[r2SCAN+rVV10] H4PbNCl3 [R3, No. 146] (remark: doubtful: two programs disagree under rev-vdW-DF2): c-axis length = 10.69 Å
[r²SCAN] Ni6CoSi7 [P4/mmm, No. 123], -0.5% (100) biaxial strain: c-axis length = 19.67 Å, theoretical density = 6.651 g cm⁻³, average nearest-neighbour interatomic distance = 2.401 Å, d_min(Ni–first shell) = 2.393 Å, longest Ni–neighbour distance in the first coordination sphere = 2.438 Å, lattice strain perpendicular to the (100) planes = 0.829 %
[r2SCAN+rVV10] SnPt2MoTe8 [P2/m, No. 10] (remark: doubtful: two programs disagree under rev-vdW-DF2): c-axis length = 11.58 Å
[r²SCAN] Mg2Zn3SSe4 [R3m, No. 160], +3% (10-10) biaxial strain: c-axis length = 51.27 Å, theoretical density = 4.072 g cm⁻³, average nearest-neighbour interatomic distance = 2.468 Å, d_min(Zn–first shell) = 2.366 Å, longest Zn–neighbour distance in the first coordination sphere = 2.505 Å, lattice strain perpendicular to the (10-10) planes = -2.495 %
[HSE06+D3] HfMo2S8 [P-3m1, No. 164] (remark: doubtful: two programs disagree under rVV10): c-axis length = 6.528 Å
[r²SCAN] Mo3Te4 [R-3, No. 148], -1.6% (11-20) biaxial strain: c-axis length = 11.71 Å, theoretical density = 7.280 g cm⁻³, average nearest-neighbour interatomic distance = 2.709 Å, d_min(Te–first shell) = 2.729 Å, longest Te–neighbour distance in the first coordination sphere = 2.904 Å, lattice strain perpendicular to the (11-20) planes = 1.600 % [measured: unstrained Mo3Te4 (R-3): a = 10.2, c = 11.65 Å]
[r2SCAN+D3(BJ)] Sn6P3Se4S2 [C2/m] (remark: doubtful): c-axis length = 9.486 Å
[GGA-PBEsol] Au5In2Sn2 [P-3m1, No. 164], external pressure of 1 GPa (remark: doubtful): c-axis length = 11.73 Å, longest Au–neighbour distance in the first coordination sphere = 2.866 Å
[r²SCAN] CsKIn2F6 [R3, No. 146], +0.8% (10-10) biaxial strain: c-axis length = 15.66 Å, theoretical density = 4.324 g cm⁻³, average nearest-neighbour interatomic distance = 2.291 Å, d_min(F–first shell) = 2.089 Å, longest F–neighbour distance in the first coordination sphere = 2.105 Å, lattice strain perpendicular to the (10-10) planes = -0.946 %
[GGA-PBEsol] Zn4HgO5 [I4/m, No. 87] (remark: doubtful): c-axis length = 4.347 Å
[r²SCAN] Ta4MoRuC2N4 [Cm], +1.5% biaxial strain in the (001) plane (remark: doubtful: the cells may differ in a second way, such as a distortion that only some of them made, so their differences needn't come from the stated change): c-axis length = 5.265 Å, theoretical density = 11.90 g cm⁻³, average nearest-neighbour interatomic distance = 2.042 Å, d_min(Ru–first shell) = 2.042 Å, longest Ru–neighbour distance in the first coordination sphere = 2.503 Å, lattice strain perpendicular to the (001) planes = -2.104 %
[r²SCAN] anti-rutile Ti2N, -1.2% (100) biaxial strain: c-axis length = 2.986 Å, theoretical density = 5.007 g cm⁻³, average nearest-neighbour interatomic distance = 2.059 Å, d_min(N–first shell) = 2.059 Å, longest N–neighbour distance in the first coordination sphere = 2.077 Å, lattice strain perpendicular to the (100) planes = 1.290 % [measured: unstrained Ti2N (P42/mnm): density = 4.91 g/cm³ (X-ray density); unstrained Ti2N (rutile, P42/mnm): a = 4.945, c = 3.034 Å]
[GGA-PBEsol] LaMnIn5 [P4/mmm, No. 123], +1% (100) biaxial strain: c-axis length = 7.678 Å, theoretical density = 7.601 g cm⁻³, average nearest-neighbour interatomic distance = 2.920 Å, d_min(Mn–first shell) = 2.754 Å, longest Mn–neighbour distance in the first coordination sphere = 2.784 Å, lattice strain perpendicular to the (100) planes = -0.623 %
[r²SCAN] H-phase Ti2AlC, +1.5% (10-10) biaxial strain: c-axis length = 13.92 Å, theoretical density = 3.939 g cm⁻³, average nearest-neighbour interatomic distance = 2.306 Å, d_min(C–first shell) = 2.099 Å, longest C–neighbour distance in the first coordination sphere = 2.119 Å, lattice strain perpendicular to the (10-10) planes = -0.541 % [measured: unstrained Ti2AlC (P63/mmc): a = 3.04, c = 13.6 Å (powder, XRD), density = 4.11 g/cm³]
[r²SCAN] TaTi2SiC4 [P3m1], -3% biaxial strain in the (10-10) plane: c-axis length = 10.55 Å, theoretical density = 5.968 g cm⁻³, average nearest-neighbour interatomic distance = 1.953 Å, d_min(C–first shell) = 1.852 Å, longest C–neighbour distance in the first coordination sphere = 2.098 Å, lattice strain perpendicular to the (10-10) planes = 2.705 %
[GGA-PBEsol] NbCo2 [P63/mmc], -1.5% biaxial strain in the (10-10) plane: c-axis length = 7.536 Å, theoretical density = 9.692 g cm⁻³, average nearest-neighbour interatomic distance = 2.445 Å, d_min(Nb–first shell) = 2.709 Å, longest Nb–neighbour distance in the first coordination sphere = 2.909 Å, lattice strain perpendicular to the (10-10) planes = 1.221 %
[r²SCAN] scheelite-type RbReO4, +2% (100) biaxial strain: c-axis length = 13.24 Å, theoretical density = 4.861 g cm⁻³, average nearest-neighbour interatomic distance = 1.931 Å, d_min(Rb–first shell) = 2.935 Å, longest Rb–neighbour distance in the first coordination sphere = 3.003 Å [measured: unstrained RbReO4 (H0_4, I41/a): density = 4.99 g/cm³; unstrained RbReO4 (I41/a): a = 5.833, c = 13.258 Å (powder XRD)]
[HSE] chalcopyrite MgSiAs2 [I-42d, No. 122], -1.5% (100) biaxial strain: c-axis length = 10.53 Å, theoretical density = 3.659 g cm⁻³, average nearest-neighbour interatomic distance = 2.408 Å, d_min(Mg–first shell) = 2.602 Å, longest Mg–neighbour distance in the first coordination sphere = 2.607 Å, lattice strain perpendicular to the (100) planes = 1.428 % [measured: unstrained MgSiAs2 (I-42d): a = 5.908, c = 10.6 Å]
[r²SCAN] Sr3Al2O6 [I4/mmm, No. 139], +1.2% (100) biaxial strain: c-axis length = 20.46 Å, theoretical density = 4.763 g cm⁻³, average nearest-neighbour interatomic distance = 2.050 Å, d_min(Al–first shell) = 1.805 Å, longest Al–neighbour distance in the first coordination sphere = 1.929 Å, lattice strain perpendicular to the (100) planes = -1.186 %
[r²SCAN] Zr3PdNiCuAl3 [P-6, No. 174], +1.5% (11-20) biaxial strain: c-axis length = 3.972 Å, theoretical density = 6.357 g cm⁻³, average nearest-neighbour interatomic distance = 2.600 Å, d_min(Zr–first shell) = 2.681 Å, longest Zr–neighbour distance in the first coordination sphere = 3.134 Å, lattice strain perpendicular to the (11-20) planes = -1.423 %
[GGA-PBEsol] Co4Pd [I4/mmm, No. 139], -0.75% (100) biaxial strain: c-axis length = 17.14 Å, theoretical density = 10.08 g cm⁻³, average nearest-neighbour interatomic distance = 2.429 Å, d_min(Co–first shell) = 2.399 Å, longest Co–neighbour distance in the first coordination sphere = 2.621 Å, lattice strain perpendicular to the (100) planes = 0.551 %
[HSE] Cs3Ag2I [P4/mmm, No. 123], uniaxially strained by -1.5% along [100]: c-axis length = 13.90 Å, theoretical density = 4.231 g cm⁻³, average nearest-neighbour interatomic distance = 3.960 Å, d_min(Ag–first shell) = 3.947 Å, longest Ag–neighbour distance in the first coordination sphere = 4.688 Å, mean transverse normal strain = 0.259 %
[r²SCAN] TlSe-type InGaTe2 [I4/mcm], +3% uniaxial strain along [100]: c-axis length = 6.759 Å, theoretical density = 5.819 g cm⁻³, average nearest-neighbour interatomic distance = 2.835 Å, d_min(Te–first shell) = 2.654 Å, longest Te–neighbour distance in the first coordination sphere = 2.654 Å, mean transverse normal strain = -0.715 %
[GGA-PBEsol] NpSn3 [P4/mmm, No. 123], +0.5% (100) biaxial strain: c-axis length = 4.557 Å, theoretical density = 10.28 g cm⁻³, average nearest-neighbour interatomic distance = 3.224 Å, d_min(Np–first shell) = 3.224 Å, longest Np–neighbour distance in the first coordination sphere = 3.242 Å, lattice strain perpendicular to the (100) planes = -0.508 %
[r²SCAN] La2Ni4ZnTl3 [P-4m2] (remark: doubtful: two programs disagree under PBEsol): c-axis length = 9.629 Å
[HSE06+D3] hexagonal HgO, -1.5% (10-10) biaxial strain: c-axis length = 8.718 Å, theoretical density = 10.64 g cm⁻³, average nearest-neighbour interatomic distance = 2.034 Å, d_min(Hg–first shell) = 2.034 Å, longest Hg–neighbour distance in the first coordination sphere = 2.035 Å, lattice strain perpendicular to the (10-10) planes = 1.001 % [measured: unstrained HgO (P3121): a = 3.577, c = 8.681 Å (diffraction); unstrained HgO (trigonal, P3121): density = 11.14 g/cm³]
[GGA-PBEsol] CsTiI3 [P63/mmc, No. 194], -1% (10-10) biaxial strain: c-axis length = 6.227 Å, theoretical density = 5.157 g cm⁻³, average nearest-neighbour interatomic distance = 3.045 Å, d_min(Cs–first shell) = 3.902 Å, longest Cs–neighbour distance in the first coordination sphere = 4.115 Å, lattice strain perpendicular to the (10-10) planes = 0.829 %
[r²SCAN] Ba4BiO6 [R-3c, No. 167], +1.2% (10-10) biaxial strain: c-axis length = 13.13 Å, theoretical density = 6.665 g cm⁻³, average nearest-neighbour interatomic distance = 2.457 Å, d_min(O–first shell) = 2.284 Å, longest O–neighbour distance in the first coordination sphere = 2.291 Å, lattice strain perpendicular to the (10-10) planes = -1.149 %
[r2SCAN+D3(BJ)] Zr2NbSe2Te4 [P3m1, No. 156] (remark: doubtful): c-axis length = 19.77 Å
[HSE] β-cristobalite SiO2 [I-42d, No. 122], -1.2% (100) biaxial strain: c-axis length = 7.248 Å, theoretical density = 2.207 g cm⁻³, average nearest-neighbour interatomic distance = 1.609 Å, d_min(O–first shell) = 1.608 Å, longest O–neighbour distance in the first coordination sphere = 1.610 Å, lattice strain perpendicular to the (100) planes = -0.364 % [measured: unstrained SiO2 (amorphous, fused quartz): density = 2200 kg/m³ (298 K); unstrained SiO2 (β-cristobalite, I-42d): a = 5.07, c = 7.17 Å]
[GGA-PBEsol] Sc3Fe2Cu [P4/mmm, No. 123] (remark: doubtful): c-axis length = 9.450 Å
[HSE] SiGe [P-6m2], -1.5% biaxial strain in the (10-10) plane: c-axis length = 12.65 Å, theoretical density = 4.020 g cm⁻³, average nearest-neighbour interatomic distance = 2.364 Å, d_min(Ge–first shell) = 2.370 Å, longest Ge–neighbour distance in the first coordination sphere = 2.446 Å, lattice strain perpendicular to the (10-10) planes = 0.648 %